Simulation summary

| Formula | Space group | Case | Theory | Remark | Highest-frequency Γ mode without LO–TO splitting [1/cm] | experimental value |
|---|---|---|---|---|---|---|
| Nb-Cu-Ni compound NbCuNi6 | Cmmm, No. 65 | (001)-plane biaxial strain: -3%, cell clamped out of plane | r2SCAN | without LO-TO splitting | 323 | - |
| zirconium nitride (Zr2N) | I41/amd, No. 141 | (001) in-plane biaxial strain of +3% | r2SCAN | without LO-TO splitting | 534 | - |
| Mg-Rh-Ag compound Mg4RhAg | P4/mmm, No. 123 | - | HSE06 | without LO-TO splitting | 338 | - |
| Cr-Co-Al compound Cr2CoAl3 | P4/mmm, No. 123 | - | HISS | not the ground state; doubtful: it relaxed to a cell whose proportions differ from the given one's by over 8%; without LO-TO splitting | 391 | - |
| RbPtO6I | P312, No. 149 | - | r2SCAN | without LO-TO splitting | 666 | - |
| radium cadmium antimonide (RaCd2Sb2) | P-3m1, No. 164 | in the unit cell of RaCd2As2 | r2SCAN | without LO-TO splitting | 174 | - |
| RhAl7 | P4/mmm | - | PBEsol | without LO-TO splitting | 356 | - |
| monoclinic Ga2S3 | Cc | - | PBEsol | without LO-TO splitting | 392 | highest zone-centre phonon 407 cm⁻¹ (powder, Raman scattering) |